Computed values

compound	symmetry	functional	elastic stiffness c33 [GPa]	elastic stiffness c44 [GPa]	elastic stiffness c66 [GPa]	experiment
B2 LaAg	-	PBE0	84.5	25.0	25.0	C44 = 20.9 GPa (270 K, elastic constant measurement)
CaCu5-type lanthanum pentanickel	#191	optB86b-vdW	276	65.4	50.2	C33 = 230 GPa (hexagonal), C44 = 59.9 GPa (hexagonal)
cubic PrRu4P12	#204	PBE0	332	118	118	-
cubic aluminum (Al)	#225	DFT-PBEsol	121	36.9	36.9	C44 = 28 GPa (fcc, single crystal, 298 K)
sapphire (alumina)	-	optB88-vdW	466	138	157	C33 = 499 GPa (α (sapphire), single crystal), C44 = 147.4 GPa (sapphire, single crystal, 293 K, synthetic, ultrasonic), C66 = 167 GPa (trigonal, single crystal)
tetragonal dysprosium vanadate (DyVO4)	#141	BEEF-vdW	290	44.9	18.8	C66 = 15 GPa
K2Ca(CO3)2	R-3m	PBE+D3	50.7	12.9	40.9	-
hcp Co	P63/mmc	rev-vdW-DF2	434	103	104	C33 = 358 GPa (hexagonal, single crystal, 298 K, adiabatic), C44 = 75.5 GPa (hcp, single crystal), C66 = 71 GPa (hcp, 298 K)